{"formula": "ScFeO3", "sg": "R-3, No. 148", "xc": "WC", "calculated smallest direct gap [eV]": 1.109}
{"formula": "TiSi2O6", "sg": "C222", "xc": "r2SCAN meta-GGA", "calculated smallest direct gap [eV]": 4.785}
{"formula": "Ga2AlN3", "sg": "P3m1, No. 156", "case": "biaxial ε_∥ = +1.6%, (10-10) plane", "xc": "WC", "calculated smallest direct gap [eV]": 2.158, "experiment": "Ga2AlN3 (alloy, P63mc): band gap 4.09 eV (film, photoluminescence peak)"}
{"formula": "MoSeTe", "sg": "P3m1, No. 156", "case": "applied [11-20]–[0001] shear of +3%", "xc": "rev-vdW-DF2", "calculated smallest direct gap [eV]": 0.769}
{"formula": "2H-tungsten diselenide", "case": "-0.8% strain applied along the [1-100] axis", "xc": "r2SCAN meta-GGA", "calculated smallest direct gap [eV]": 1.734, "experiment": "unstrained WSe2 (2H, P63/mmc): smallest direct gap 1.73 eV"}
{"formula": "In3GaAs4", "sg": "R3m, No. 160", "case": "using the In3GaP4 cell parameters", "xc": "HSE06+D3(BJ)-ATM", "calculated smallest direct gap [eV]": 0.891, "experiment": "unstrained In0.75Ga0.25As (alloy, F-43m): band gap 0.57 eV (12 K, band-to-band photoluminescence peak)"}
{"formula": "BaCaTi2O6", "sg": "Pmm2", "xc": "HSE03", "calculated smallest direct gap [eV]": 3.474}
{"formula": "In2Ga3Al3N8", "sg": "Pm", "case": "Pm order with 60% unlike pairs", "xc": "LAK", "calculated smallest direct gap [eV]": 1.809}